Computed values

formula	symmetry	system	expt.	method	remark	result
A15 AuNb3	-	-	a = 5.203 Å	DFT-PBE	-	lattice constant a 5.237 Å; density 11.00 g/cm³; mean distance to the nearest neighbour 2.696 Å; mean distance from Au to its 12 nearest neighbours 2.928 Å
Sb2SeTe2	-	two-dimensional crystal, bilayer, 180° twist, Se on top of Sb	-	DFT-HSE06	-	theoretical smallest direct gap 0.661 eV
trigonal SnVSe2S2	P3m1	(2,2) superlattice	-	RPBE	-	magnetic moment 0.2 μB per atom
NaLaSn2O6	P4/mmm	-	-	DFT-PBE	doubtful: it includes the strain energy of another functional's geometry	formation energy -2.1 eV per atom